{"compound": "Mg3CdZn2S6", "space_group": "P3m1", "method": "PBE", "remark": "without LO-TO splitting", "highest zone-center phonon frequency [cm-1]": 394}
{"compound": "greenockite (cadmium monosulfide)", "system": "under biaxial strain of +3% in the (0001) plane", "method": "PBEsol", "remark": "without LO-TO splitting", "highest zone-center phonon frequency [cm-1]": 285, "measured": "CdS (F-43m): highest zone-centre phonon 246 cm⁻¹ (film, 4.1 nm, 100 K, in situ resonant Raman)"}
{"compound": "layered hexagonal scandium(III) nitride", "method": "PBEsol", "remark": "without LO-TO splitting", "highest zone-center phonon frequency [cm-1]": 502, "measured": "ScN (Fm-3m): highest zone-centre phonon 340.7 cm⁻¹ (film, spectroscopic ellipsometry)"}
{"compound": "HfGeO4", "space_group": "P-421m", "method": "MACE-MPA-0+D3(BJ) (machine-learned potential)", "remark": "without LO-TO splitting", "highest zone-center phonon frequency [cm-1]": 801}
{"compound": "anatase titanium(IV) oxide", "system": "under biaxial strain of +2% in the (001) plane", "method": "PBEsol", "remark": "without LO-TO splitting", "highest zone-center phonon frequency [cm-1]": 575, "measured": "unstrained TiO2 (anatase, I41/amd): highest zone-centre phonon 639 cm⁻¹ (powder, Raman)"}
{"compound": "zinc blende cadmium(II) selenide", "space_group": "F-43m", "method": "PBEsol", "remark": "without LO-TO splitting", "highest zone-center phonon frequency [cm-1]": 168, "measured": "zone-centre TO phonon 169 cm⁻¹ (zincblende, 300 K)"}
{"compound": "Hg3CdSeTe3", "space_group": "Pmm2", "method": "RPBE", "remark": "without LO-TO splitting", "highest zone-center phonon frequency [cm-1]": 150}
{"compound": "ZrO2", "space_group": "P42/nmc", "system": "at 8 GPa", "method": "BLYP", "remark": "without LO-TO splitting", "highest zone-center phonon frequency [cm-1]": 639, "measured": "ZrO2 (tetragonal, P42/nmc) at ambient pressure: highest zone-centre phonon 648 cm⁻¹ (powder, Raman spectroscopy)"}
{"compound": "CoMn2", "space_group": "Fmmm", "method": "PET-OMat-S (machine-learned potential)", "remark": "without LO-TO splitting", "highest zone-center phonon frequency [cm-1]": 276}
{"compound": "Ge7Si", "space_group": "Amm2", "system": "shear strain of +6.75% between the [001] and [100] directions", "method": "Tersoff (force field)", "remark": "without LO-TO splitting", "highest zone-center phonon frequency [cm-1]": 432}
{"compound": "AlScGa2O6", "space_group": "R3", "method": "SevenNet-0 (machine-learned potential)", "remark": "without LO-TO splitting", "highest zone-center phonon frequency [cm-1]": 659}
{"compound": "In2RuLi", "space_group": "Fm-3m", "system": "under biaxial strain of +4.5% in the (110) plane", "method": "PBEsol", "remark": "without LO-TO splitting", "highest zone-center phonon frequency [cm-1]": 371}
{"compound": "Hf2SSe3", "space_group": "P3m1", "method": "MACE-MPA-0+D3(BJ) (machine-learned potential)", "remark": "without LO-TO splitting", "highest zone-center phonon frequency [cm-1]": 303}
{"compound": "AlGa3N4", "space_group": "P-43m", "system": "+1% uniaxial strain parallel to [111]", "method": "PBEsol", "remark": "without LO-TO splitting", "highest zone-center phonon frequency [cm-1]": 688}
{"compound": "InLuSr2", "space_group": "Fm-3m", "method": "PET-OMat-S (machine-learned potential)", "remark": "without LO-TO splitting", "highest zone-center phonon frequency [cm-1]": 110}
{"compound": "CdZn2Mg3S3Se3", "space_group": "P31m", "system": "-2.4% uniaxial strain parallel to [0001]", "method": "PBEsol", "remark": "without LO-TO splitting", "highest zone-center phonon frequency [cm-1]": 346}
{"compound": "Ru3NiSi8", "space_group": "Cmmm", "method": "PET-OMat-S (machine-learned potential)", "remark": "without LO-TO splitting", "highest zone-center phonon frequency [cm-1]": 355}
{"compound": "Si3C", "space_group": "P-4m2", "system": "under biaxial strain of +3.6% in the (001) plane", "method": "LDA", "remark": "without LO-TO splitting", "highest zone-center phonon frequency [cm-1]": 598}
{"compound": "LiMg2Pt", "space_group": "Fm-3m", "method": "PET-OMAD-S (machine-learned potential)", "remark": "without LO-TO splitting", "highest zone-center phonon frequency [cm-1]": 358}
{"compound": "CuLi2ClBr2", "space_group": "P3m1", "method": "PET-OMat-S (machine-learned potential)", "remark": "without LO-TO splitting", "highest zone-center phonon frequency [cm-1]": 345}
{"compound": "rock salt lead monoselenide", "space_group": "Fm-3m", "system": "under biaxial strain of +2% in the (001) plane", "method": "PBE+rVV10L", "remark": "without LO-TO splitting", "highest zone-center phonon frequency [cm-1]": 51, "measured": "unstrained PbSe (NaCl type, Fm-3m): zone-centre TO phonon 44 cm⁻¹ (77 K)"}
{"compound": "AlGaScN3", "space_group": "Imm2", "method": "MACE-MPA-0 (machine-learned potential)", "remark": "without LO-TO splitting", "highest zone-center phonon frequency [cm-1]": 592}
{"compound": "HfTa3C4", "space_group": "C2/m", "method": "PET-OMat-S (machine-learned potential)", "remark": "without LO-TO splitting", "highest zone-center phonon frequency [cm-1]": 679}
{"compound": "Al3CuPt", "space_group": "P-3m1", "method": "SevenNet-l3i5 (machine-learned potential)", "remark": "without LO-TO splitting", "highest zone-center phonon frequency [cm-1]": 355}